First-principles data

Q: What does DFT (r2SCAN) give for Y₆Co₂Te in No. 71?
A: The maximum ρλ over the transport axes is 66.4 ×10⁻¹⁶ Ω m² and the transport spin polarization is 36 %.

Q: What does DFT (r2SCAN) give for AgTaP2O6(P2O7) in P212121?
A: The V/N is 13.5 Å^3/atom.
Experiment gives it a volume of 13.36 Å³/atom (diffraction).